Calculated properties

Within r²SCAN, BeCuS₂ (beryllium copper sulfide) [P4̄m2] is found to have a volume per atom of 15.9 Å³ per atom. ZnO (zinc oxide) was studied in CHGNet 0.3.0 (machine-learned potential), where its volume per atom equals 12.4 Å³ per atom. In the lab, it shows a volume of 11.90 Å³/atom (293 K, diffraction). Within GGA-PBE, B1 CTi is found to have a volume per atom of 10.2 Å³ per atom. In the lab, it shows a volume of 10.13 Å³/atom (diffraction). Within GGA-PBE, CrB-type BNb [Cmcm] is found to have a volume per atom of 11.6 Å³ per atom. Experiment gives it a volume of 11.39 Å³/atom (diffraction). Within GGA-PBEsol, 3C-SiC [F-43m] (at 3 GPa) is found to have a volume per atom of 10.2 Å³ per atom. Experiment gives SiC (F-43m) at ambient pressure a volume of 10.35 Å³/atom (diffraction). zinc-blende CdS [F4̄3m] was studied in PET-OMat-S+D3(BJ) (machine-learned potential), where its volume per atom equals 25.2 Å³ per atom. Experiment gives CdS (F-43m) a volume of 24.81 Å³/atom (diffraction). L12 NaPb₃ was studied in GGA-PBE, where its volume per atom equals 30.2 Å³ per atom. Experiment gives it a volume of 29.13 Å³/atom (diffraction). Within PET-OMAD-S (machine-learned potential), CHf₂N₂Nb [I4mm] is found to have a volume per atom of 11.4 Å³ per atom. CaNi₂As₂ (calcium nickel arsenide) [I4/mmm] was studied in LDA, where its volume per atom equals 15.4 Å³ per atom. Within GGA-PBE, NaTl-type GaLi ((001)-plane biaxial strain: -2%) is found to have a volume per atom of 15.3 Å³ per atom. Experiment gives unstrained GaLi (Fd-3m) a volume of 14.54 Å³/atom (diffraction). Within revTPSS, 2H-Si is found to have a volume per atom of 20.1 Å³ per atom. Measurements on Si (Fd-3m) find a volume of 20.02 Å³/atom (298 K, diffraction). HfOs [Pm-3m] was studied in AM05, where its volume per atom equals 16.6 Å³ per atom. When it is measured, the volume is 16.99 Å³/atom (diffraction). SrCa₃Zn₂N₄ (strontium calcium zinc nitride) [Amm2] was studied in GGA-PBEsol, where its volume per atom equals 16.5 Å³ per atom. wurtzite SZn ((0001)-plane biaxial strain: +2.25%) was studied in LDA, where its volume per atom equals 19.3 Å³ per atom. In the lab, unstrained SZn (P63mc) shows a volume of 19.81 Å³/atom (diffraction). Within rVV10, B11 AgZr [P4/nmm] (+1.2% [110] uniaxial strain) is found to have a volume per atom of 20.7 Å³ per atom. Experimentally, unstrained AgZr (P4/nmm) has a volume of 19.85 Å³/atom (diffraction). Within r²SCAN, As₂GaIn₂Sb [I4̄m2] is found to have a volume per atom of 28.6 Å³ per atom.